As measured, bulk AgCl (Fm-3m) has a band gap of 3.25 eV (indirect). We ran PW91 on the (001) face of rock-salt silver(I) chloride (Fm-3m) (5.4 Å thin film) and found that its computed band gap is 1.67 eV. We ran r2SCAN meta-GGA on rhombohedral Ga3AlH12 (R-3m) and found that its computed band gap is 1.19 eV. We ran r2SCAN meta-GGA on CsRbPtCl6 (F-43m) and found that its computed band gap is 2.27 eV. Measurements on WMoSe2S2 (alloy, P63/mmc) find an optical gap of 1.74 eV (nanostructure, UV-Vis absorbance). When WMoSe2S2 (P3m1) is calculated with GFN1-xTB (tight binding), the computed band gap is 1.07 eV.